Simulation summary

3C-carborundum (space group No. 216), (110) surface plane, H-capped slab of thickness 9.2 Å by DFT-PBEsol → theoretical direct band gap 1.901 eV; vs expt.: bulk SiC (cubic, F-43m): smallest direct gap 6.0 eV (300 K)
titanium(IV) oxide(B) (space group No. 12), (001) surface plane, 6.3 Å thick by PW91 (remark: doubtful: it includes the strain energy of another functional's geometry) → surface energy σ 0.45 J/m²; vs expt.: TiO2 (rutile, P42/mnm): mean surface energy 2.2 J/m² (anhydrous surface)
rhombohedral ScIn2GaN4 (space group No. 166), (11-20) surface plane, 4.8 Å thick by DFT-PBEsol → work function 4.28 eV
B1 barium monoselenide, (110) surface plane, 13.9 Å thick by DFT-PBEsol → theoretical direct band gap 1.733 eV; vs expt.: bulk BaSe (NaCl structure, Fm-3m): smallest direct gap 3.66 eV (2 K, at X)
orthorhombic W2MoSi6 (space group No. 21), vanadium-for-Mo substitution, sublattice concentration 1/4 by r2SCAN+SOC → substitution energy E_sub -0.31 eV
orthorhombic Pt2Ge3 (space group No. 62), (001) surface plane, 9.3 Å thick by DFT-r2SCAN → work function 4.73 eV
trigonal copper thiogallate (space group No. 156), neutral vacant S site (next to 3 Cu and 1 Ga), -4.5% biaxial (0001) strain, 36-atom supercell, elemental reference states by WC (remark: doubtful: it includes the strain energy of another functional's geometry) → formation energy E_f 1.06 eV
wurtzite aluminium antimonide, (11-20) surface plane, 8.8 Å thick by DFT-PBE → theoretical direct band gap 1.352 eV; vs expt.: bulk AlSb (F-43m): smallest direct gap 2.3 eV
Sb2S3 (space group C2/m), sheet, 1 layer by HSE06@PBE → theoretical direct band gap 1.935 eV; vs expt.: bulk Sb2S3 (Pnma): smallest direct gap 1.72 eV (single crystal, direct, optical absorption)
trigonal Al2NP (space group No. 156), (11-20) surface plane, 6.9 Å thick by DFT-r2SCAN → theoretical band gap Eg 1.99 eV
1T-PtSe2 (space group P-3m1), neutral Pt vacancy, under +1.5% of biaxial strain in the (0001) plane, 27-atom cell by PBE+D3(BJ) → average outward displacement of the defect's nearest neighbors 0.123 Å, largest atomic shift in the host crystal 0.303 Å
PdSb2 (space group Pa-3), Ge substituting for Sb, 6.25% Ge by r2SCAN+rVV10 → near-Fermi-level density of states (DOS, window half-width ≈ 0.4 eV) 0.311 states/eV per atom
Ge5C3 (space group P-43m) by PET-OMat-S (machine-learned potential) → heat of formation 0.57 eV atom⁻¹
cubic CoCu3 (space group No. 225), (110) surface plane, 6.1 Å thick by DFT-PBE → near-Fermi-level density of states (DOS, window half-width ≈ 0.2 eV) 0.965 states/eV per atom, spin polarization near the Fermi level -71.92 %, maximum local spin moment 1.655 μ_B
beta-nickel monoaluminide, (110) surface plane, 6.1 Å thick by DFT-PBEsol → near-Fermi-level density of states (DOS, window half-width ≈ 0.2 eV) 0.554 states/eV per atom
4H-gallium monoselenide by DFT (LDA) → average electron effective mass 0.10 m0; vs expt.: GaSe (phase not stated): electron mass 1.6 m_e (along c, indirect-gap conduction band minimum)